1. cubic LiBr [Pm-3m]: DFT (LDA) one-third of the trace of the high-frequency dielectric tensor 3.855, orientationally averaged refractive index in the long-wavelength limit 1.964, birefringence Δn (n$_e$ − n$_o$) 0.000; vs experimental value: LiBr (NaCl structure, Fm-3m): electronic permittivity 3.16 (290 K); LiBr (rocksalt, Fm-3m): refractive index 1.78 (single crystal)
2. Ba2MgUO6 [Fm-3m], +3% biaxial strain in the (111) plane: PBEsol+D4 one-third of the trace of the high-frequency dielectric tensor 4.362, orientationally averaged refractive index in the long-wavelength limit 2.088, birefringence Δn (n$_e$ − n$_o$) -0.011
3. rhombohedral Ba$_2$AuP [R3m]: N12 (remark: doubtful) one-third of the trace of the high-frequency dielectric tensor 9.233, orientationally averaged refractive index in the long-wavelength limit 3.039
4. orthorhombic ordered Hf$_{0.25}$Ti$_{1.75}$N$_2$O [Imm2]: DFT-PBEsol (remark: doubtful) one-third of the trace of the high-frequency dielectric tensor 8.786, orientationally averaged refractive index in the long-wavelength limit 2.964
5. trigonal UBi$_2$O$_6$ [P-3m1]: r2SCAN+D4 one-third of the trace of the high-frequency dielectric tensor 7.035, orientationally averaged refractive index in the long-wavelength limit 2.652, birefringence Δn (n$_e$ − n$_o$) -0.035
6. rhombohedral NaSbTe$_2$ [R3m]: DFT-PBEsol (remark: doubtful) one-third of the trace of the high-frequency dielectric tensor 16.43, orientationally averaged refractive index in the long-wavelength limit 4.054
7. monoclinic ordered Mg$_{0.25}$Zn$_{0.75}$O [Pm], +1.5% uniaxial strain along [001]: DFT-PBEsol (remark: doubtful) one-third of the trace of the high-frequency dielectric tensor 4.420, orientationally averaged refractive index in the long-wavelength limit 2.103
8. tetragonal CsSrBi [P4/nmm]: HLE16 one-third of the trace of the high-frequency dielectric tensor 5.591, E$_{onset}$ (α = 10 μm⁻¹) 2.375 eV, optical reflectivity at a wavelength of 589 nm 26.02 %, index of refraction at 589 nm 3.072, imaginary part of the refractive index at 589 nm 0.175, index of refraction at 193 nm 0.858
9. monoclinic Na$_5$NpO$_6$ [C2/m], +2.25% biaxial strain in the (100) plane, other dimensions held: SOGGA11 one-third of the trace of the high-frequency dielectric tensor 2.963, orientationally averaged refractive index in the long-wavelength limit 1.721
10. orthorhombic ZrS$_2$ [Pca2$_1$]: DFT-PBEsol (remark: doubtful) one-third of the trace of the high-frequency dielectric tensor 13.46, orientationally averaged refractive index in the long-wavelength limit 3.669; vs experimental value: ZrS2 (P-3m1): electronic permittivity 9.23 (in the basal plane, infrared reflectivity), refractive index 3.14 (in the basal plane)
11. hexagonal Cs$_3$Cl$_2$Br [P-6m2]: DFT (LDA) one-third of the trace of the high-frequency dielectric tensor 2.615, orientationally averaged refractive index in the long-wavelength limit 1.617, birefringence Δn (n$_e$ − n$_o$) 0.036, frequency of the lowest Γ-point optical mode (negative values denote imaginary frequencies) 40.54 1/cm
12. wurtzite ZnO [P63mc]: DFT (LDA) (remark: doubtful) one-third of the trace of the high-frequency dielectric tensor 5.337, orientationally averaged refractive index in the long-wavelength limit 2.310; vs experimental value: electronic permittivity 3.7, refractive index 2.029 (wurtzite, 300 K, one of two principal indices)
13. tetragonal ZnIn$_2$Se$_4$ [P-42m]: DFT-PBEsol (remark: doubtful) one-third of the trace of the high-frequency dielectric tensor 8.374, orientationally averaged refractive index in the long-wavelength limit 2.894; vs experimental value: ZnIn2Se4 (I-4): electronic permittivity 6.84 (film, nanostructure, transmittance and reflectance)
14. rhombohedral Na$_4$CdAs$_2$ [R-3m]: DFT-PBEsol (remark: doubtful) one-third of the trace of the high-frequency dielectric tensor 7.001, orientationally averaged refractive index in the long-wavelength limit 2.646
15. AgAuZnSiS4 [I-4]: HLE16 one-third of the trace of the high-frequency dielectric tensor 5.092, orientationally averaged refractive index in the long-wavelength limit 2.257
16. Cs2TeCl2Br4 [I4/mmm]: HLE16 one-third of the trace of the high-frequency dielectric tensor 2.833, orientationally averaged refractive index in the long-wavelength limit 1.683, birefringence Δn (n$_e$ − n$_o$) -0.091
17. trigonal Cd$_3$PbSeTe$_3$ [P3m1]: DFT-PBEsol (remark: doubtful) one-third of the trace of the high-frequency dielectric tensor 9.113, orientationally averaged refractive index in the long-wavelength limit 3.019
18. monoclinic In$_2$SnI$_4$ [C2/m]: DFT-PBEsol (remark: doubtful) one-third of the trace of the high-frequency dielectric tensor 6.955, orientationally averaged refractive index in the long-wavelength limit 2.637
19. Cd4BeS5 [I-4m2]: DFT-PBEsol (remark: doubtful) one-third of the trace of the high-frequency dielectric tensor 6.219, orientationally averaged refractive index in the long-wavelength limit 2.494
20. monoclinic Y$_2$Si$_2$Se$_7$ [C2/m]: DFT-PBEsol (remark: doubtful) one-third of the trace of the high-frequency dielectric tensor 8.787, orientationally averaged refractive index in the long-wavelength limit 2.964
21. rhombohedral NaNCO [R3m]: DFT (LDA) one-third of the trace of the high-frequency dielectric tensor 2.230, orientationally averaged refractive index in the long-wavelength limit 1.493, birefringence Δn (n$_e$ − n$_o$) 0.266, frequency of the lowest Γ-point optical mode (negative values denote imaginary frequencies) 141.7 1/cm; vs experimental value: refractive index 1.389 (F5_1 type, at 589 nm, in the basal plane)
22. cubic KBaAs [F-43m]: DFT (LDA) (remark: doubtful) one-third of the trace of the high-frequency dielectric tensor 6.454, orientationally averaged refractive index in the long-wavelength limit 2.540
23. rhombohedral AgNCO [R3m]: DFT (LDA) one-third of the trace of the high-frequency dielectric tensor 3.470, orientationally averaged refractive index in the long-wavelength limit 1.863, birefringence Δn (n$_e$ − n$_o$) 0.402
24. trigonal MgCdZn$_4$Se$_6$ [P3m1]: DFT-PBEsol (remark: doubtful) one-third of the trace of the high-frequency dielectric tensor 7.000, orientationally averaged refractive index in the long-wavelength limit 2.646
25. Cs5AuAs2 [R-3m]: DFT-PBEsol (remark: doubtful) one-third of the trace of the high-frequency dielectric tensor 7.931, orientationally averaged refractive index in the long-wavelength limit 2.816
26. Pb2Hg3Te5 [I-4m2]: DFT-PBEsol (remark: doubtful) one-third of the trace of the high-frequency dielectric tensor 13.65, orientationally averaged refractive index in the long-wavelength limit 3.695
27. trigonal NaZnCoH$_6$ [P312]: DFT-PBEsol one-third of the trace of the high-frequency dielectric tensor 4.645, orientationally averaged refractive index in the long-wavelength limit 2.155
28. monoclinic CuAgSbO$_3$ [Pc]: DFT-PBEsol (remark: doubtful) one-third of the trace of the high-frequency dielectric tensor 7.812, orientationally averaged refractive index in the long-wavelength limit 2.795
29. C5RuSe5 [C2/c]: DFT-r2SCAN one-third of the trace of the high-frequency dielectric tensor 5.346, orientationally averaged refractive index in the long-wavelength limit 2.312
30. orthorhombic Cd$_6$SSe$_2$Te$_3$ [Pmm2]: DFT-r2SCAN (remark: doubtful) one-third of the trace of the high-frequency dielectric tensor 7.012, orientationally averaged refractive index in the long-wavelength limit 2.648
31. trigonal MgHgCdS$_3$ [P3m1]: DFT-PBEsol (remark: doubtful) one-third of the trace of the high-frequency dielectric tensor 7.038, orientationally averaged refractive index in the long-wavelength limit 2.653
32. trigonal Pb$_2$CdBeS$_4$ [P3m1]: DFT-PBEsol (remark: doubtful) one-third of the trace of the high-frequency dielectric tensor 8.427, orientationally averaged refractive index in the long-wavelength limit 2.903